{"compound": "SnI2", "space_group": "P-3m1", "method": "r2SCAN+rVV10", "conduction-band density of states effective mass [mₑ]": 0.42, "minimum directional electron effective mass [mₑ]": 0.26, "maximum directional electron effective mass [mₑ]": 1.34, "CB to CB+1 separation ΔE at the CBM k-point [eV]": 0.76, "hole density-of-states effective mass [mₑ]": 1.03, "effective hole mass mh* along the direction of smallest mass [mₑ]": 0.60}
{"compound": "Mg2Ag2In", "space_group": "R3m", "system": "wavelength: 300, thickness: 10", "method": "DFT-PBEsol", "lowest principal plasma energy [eV]": 6.03, "plasma frequency anisotropy ωp,mid/ωp,max along the principal axes": 1, "spectral reflectance at 300 nm [%]": 79, "plasmonic quality factor −ε1/ε2 at 300 nm": 2.82, "L*": 91, "red–green coordinate a*": -1}
{"compound": "Y2O2(O2)", "space_group": "C2/m", "method": "r2SCAN+rVV10", "formation energy [eV atom⁻¹]": -3.30}
{"compound": "HgZn2S3", "space_group": "Cc", "method": "r2SCAN+rVV10", "formation energy [eV atom⁻¹]": -0.71}
{"compound": "Ti2TcIn", "space_group": "P4/mmm", "method": "isotropic Eliashberg theory in r2SCAN", "isotropic Eliashberg Tc (r2SCAN) [K]": 0.0}
{"compound": "Zr2B2Se", "space_group": "P63/mmc", "method": "r2SCAN+rVV10", "net spin moment [Bohr magnetons per atom]": 0.00}
{"compound": "Na2AlBS4", "space_group": "C2", "method": "r2SCAN+rVV10", "atomic volume [A^3/atom]": 19.2}
{"compound": "Ba2TaO3N", "space_group": "Immm", "method": "DFT-HSE06", "theoretical bandgap energy [eV]": 1.87}
{"compound": "Ca3MgPd", "space_group": "Pm-3m", "method": "DFT-r2SCAN", "formation energy [eV atom⁻¹]": -0.25}
{"compound": "Li2CeBr2Cl4", "space_group": "C2/m", "method": "r2SCAN+rVV10", "crystal density [g/cc]": 3.42, "energy relative to the most stable decomposition products [meV atom⁻¹]": 46, "cohesive energy of the solid [eV atom⁻¹]": 3.80}
{"compound": "Li2Si6O13", "space_group": "P-1", "method": "DFT-r2SCAN", "electronic contribution to the dielectric constant from r2SCAN": 2.22}
{"compound": "Ta3N4", "space_group": "Pm-3m", "method": "DFT-r2SCAN", "photon-energy span of the optically clear window above the lowest-lying plasmon mode [eV]": 0.00, "width of the photon-energy interval showing hyperbolic behaviour [eV]": 0.00, "C*ab": 45, "L*": 57, "red–green coordinate a*": 38, "CIELAB b*": -23}
{"compound": "WMo2S6", "space_group": "Cm", "method": "r2SCAN+D4", "atomic volume [A^3/atom]": 18.2}
{"compound": "Na2ZnSnS4", "space_group": "I-4", "method": "DFT-HSE06", "theoretical bandgap energy [eV]": 3.10, "experimental value": "band gap 3.1 eV (tetragonal)"}
{"compound": "LaIrBeH2", "space_group": "P63/mmc", "system": "element: H", "method": "PET-MAD, harmonic (on a structure that the potential relaxed and DFT didn't)", "frequency of the softest zone-centre optic mode with a machine-learning interatomic potential (negative when imaginary) [cm^-1]": 72, "highest Γ-point phonon frequency without LO-TO splitting (machine-learning potential) [cm^-1]": 1900, "minimum phonon frequency over cell-doubling q-points with a machine-learned interatomic potential (negative values denote imaginary frequencies) [cm^-1]": 37, "MLIP minimum phonon frequency ω_min (negative if imaginary, otherwise 0) [cm^-1]": 0, "MLIP maximum phonon frequency [cm^-1]": 1901, "⟨ωph⟩ (ML potential) [cm^-1]": 584}
{"compound": "ThGeH", "space_group": "Cmcm", "method": "isotropic Eliashberg theory in PBEsol", "isotropic Eliashberg Tc [K]": 1.5}
{"compound": "ErAlWO6", "space_group": "P312", "method": "DFT-r2SCAN", "atomic volume [A^3/atom]": 11.5}
{"compound": "NaSnAs", "space_group": "P63mc", "method": "r2SCAN+rVV10", "formation energy [eV atom⁻¹]": -0.37}
{"compound": "matlockite-type BaBrF", "space_group": "P4/nmm", "method": "DFT-r2SCAN", "remark": "without LO-TO splitting", "ω_max(Γ) [cm^-1]": 265}
{"compound": "Lu2RuZn", "space_group": "Fm-3m", "method": "anisotropic Eliashberg theory in PBEsol", "Tc obtained by solving the anisotropic Eliashberg equations [K]": 0.0}
{"compound": "LuPtAu", "space_group": "I4mm", "method": "DFT-PBEsol", "atomic volume [A^3/atom]": 18.6}
{"compound": "LiSbP2O7", "space_group": "P21", "method": "DFT-r2SCAN", "net spin moment [Bohr magnetons per atom]": 0.00}
{"compound": "LiBI4", "space_group": "I-4", "method": "r2SCAN+rVV10", "atomic volume [A^3/atom]": 34.8}
{"compound": "LiZnGa2", "space_group": "P4/mmm", "method": "DFT (LDA)", "crystal density [g/cc]": 6.12, "electronic density of states at the Fermi level N(EF) [per eV per atom]": 0.27}
{"compound": "NaIn3O2F6", "space_group": "P-3m1", "method": "Boltzmann equation in r2SCAN", "off-diagonal share of the lattice thermal conductivity at 300 K from r2SCAN Boltzmann transport [%]": 6, "r²SCAN-calculated mean κph at 300 K [W/m·K]": 4.75, "ratio of κL in the most conductive direction to that in the least conductive at 300 K (Boltzmann transport, r²SCAN)": 5.38, "r2SCAN BTE phonon thermal conductivity κph in the direction of poorest heat conduction at 300 K [W/m·K]": 1.21, "mean relative phonon linewidth at 300 K (r2SCAN) [%]": 2.9}
{"compound": "KNa2PO4", "space_group": "I-42m", "method": "r2SCAN+rVV10", "remark": "without LO-TO splitting", "ω_max(Γ) [cm^-1]": 1006}
{"compound": "Hf4CN3", "space_group": "R-3m", "system": "wavelength: 800, thickness: 10", "method": "PBEsol, for the best-conducting or the mean polarisation", "remark": "above a zero of ε1 at 2.79 eV that is too damped to count", "energy of the lowest-lying plasmon mode for the most conducting or the mean polarization [eV]": 18.71}
{"compound": "Ca3Ag3TlP2", "space_group": "P-62m", "method": "PBEsol, at 300 K with vibrations", "mean atomic volume at T = 300 K from the PBEsol functional with lattice vibrations [A^3/atom]": 21.09}
{"compound": "NdTaO4", "space_group": "P21", "system": "nonmagnetic calculation", "method": "DFT-r2SCAN", "remark": "4f levels left out", "theoretical bandgap energy [eV]": 3.99}
{"compound": "PON", "space_group": "P2221", "method": "DFT-r2SCAN", "formation energy [eV atom⁻¹]": -1.27, "experimental value": "PON (alloy, I-42d): formation enthalpy -371.7 kJ/mol (298 K, high-temperature solution calorimetry in sodium molybdate melt)"}
{"compound": "NaInS2", "space_group": "I-42d", "method": "DFT-r2SCAN", "theoretical direct gap Eg^dir [eV]": 2.52}
{"compound": "LaH", "space_group": "Fm-3m", "method": "DFT-PBEsol", "crystal density [g/cc]": 6.72, "electronic density of states at the Fermi level N(EF) [per eV per atom]": 0.42}